Computed values

* trigonal GaAl$_{2}$N$_{3}$ [P3m1]: DFT (PBE) Debye temperature from elastic constants 777.5 K
* AlB2-type VB$_{2}$: r2SCAN meta-GGA Debye temperature from elastic constants 1160 K [experiment: Debye temperature 850 K (calorimetric, low-temperature specific heat)]
* 2H-SiGe: DFT-LDA Debye temperature from elastic constants 459.6 K
* tetragonal HfNbC$_{2}$ [P4/mmm]: DFT (PBEsol) Debye temperature from elastic constants 643.3 K
* hexagonal BiGaO$_{3}$ [P6$_{3}$/mmc]: vdW-DF2 Debye temperature from elastic constants 307.1 K
* cinnabar-type CdTe [P3121]: PET-OMat-S (machine-learned potential) Debye temperature from elastic constants 162.9 K [experiment: CdTe (zincblende, F-43m): Debye temperature 160 K (calorimetric, low-temperature limit)]
* orthorhombic In$_{2}$Al$_{2}$PAs$_{3}$ [Pmm2]: MACE-MPA-0+D3(BJ) (machine-learned potential) Debye temperature from elastic constants 284.4 K
* monoclinic BaSeO$_{3}$ [P2$_{1}$/m], on the lattice of SrSeO3: DFT (PBEsol) Debye temperature from elastic constants 334.1 K
* γ-Ni: DFT (PBE) Debye temperature from elastic constants 484.8 K [experiment: Debye temperature 450 K (calorimetric, low-temperature limit)]
* bct C [I4/mmm]: DFT-LDA Debye temperature from elastic constants 2043 K [experiment: C (diamond): Debye temperature 2230 K (mostly from low-temperature calorimetry)]
* Sc2GaAlO6 [P-6m2]: DFT (PBEsol) Debye temperature from elastic constants 691.1 K
* orthorhombic RuAsP [Pmn2$_{1}$]: DFT (PBE) Debye temperature from elastic constants 533.2 K
* tetragonal Cu$_{2}$HgBr$_{4}$ [I$\bar{4}$2m]: r2SCAN meta-GGA Debye temperature from elastic constants 119.3 K
* Li2In [Cmcm]: DFT (PBE) Debye temperature from elastic constants 272.3 K
* tetragonal LiAgO [P4/mmm]: MACE-MPA-0 (machine-learned potential) Debye temperature from elastic constants 387.2 K
* AuScTe2 [R3m]: DFT (PBE) Debye temperature from elastic constants 89.37 K
* orthorhombic BaPbZr$_{2}$O$_{6}$ [Pmm2]: DFT (PBEsol) Debye temperature from elastic constants 431.7 K
* orthorhombic TiGeO$_{4}$ [Cmmm], on the lattice of SnGeO4: DFT (PBE) Debye temperature from elastic constants 668.5 K
* hexagonal InTe [P6$_{3}$/mmc]: PET-OMat-S (machine-learned potential) Debye temperature from elastic constants 171.7 K [experiment: InTe (I4/mcm): Debye temperature 169 K (single crystal, calorimetric, T^3 term of the specific heat)]
* orthorhombic Cs$_{2}$PbO$_{3}$ [Cmcm]: DFT (PBEsol) Debye temperature from elastic constants 149.3 K
* monoclinic Sc$_{2}$GaAlS$_{5}$O [Cm]: DFT (PBEsol) Debye temperature from elastic constants 421.4 K
* rhombohedral Mg$_{2}$Zn$_{3}$Se$_{2}$Te$_{3}$ [R3m]: DFT (PBE) Debye temperature from elastic constants 222.5 K
* orthorhombic Hf$_{2}$N$_{2}$O [Cmc2$_{1}$]: DFT (PBEsol) Debye temperature from elastic constants 221.3 K
* cubic AgCo$_{3}$ [Pm$\bar{3}$m]: DFT (PBE) Debye temperature from elastic constants 405.7 K
* half-Heusler NiMnSb [F$\bar{4}$3m]: DFT (PBEsol) Debye temperature from elastic constants 346.8 K [experiment: Debye temperature 312 K (bulk value, inelastic neutron scattering)]
* tetragonal HfGeO$_{4}$ [P$\bar{4}$2$_{1}$m]: DFT (PBEsol) Debye temperature from elastic constants 568.7 K
* trigonal Cd$_{3}$Mg$_{3}$SSe$_{5}$ [P3m1]: DFT (PBEsol) Debye temperature from elastic constants 207.9 K
* half-Heusler IrMnSb [F-43m]: DFT (PBE) Debye temperature from elastic constants 248.4 K
* wurtzite InAs [P63mc]: r²SCAN+rVV10 Debye temperature from elastic constants 245.0 K [experiment: InAs (sphalerite, F-43m): Debye temperature 249 K]
* orthorhombic BaSnO$_{3}$ [Cmmm], on the lattice of PbSnO3: DFT (PBE) Debye temperature from elastic constants 498.3 K [experiment: BaSnO3 (Pm-3m): Debye temperature 497 K (single crystal, calorimetric, flux-grown, undoped)]
* orthorhombic RuP$_{2}$ [Pnnm], on the lattice of RuAs2: DFT-LDA Debye temperature from elastic constants 569.4 K
* tetragonal KCuO [P4/mmm]: MACE-MPA-0 (machine-learned potential) Debye temperature from elastic constants 293.4 K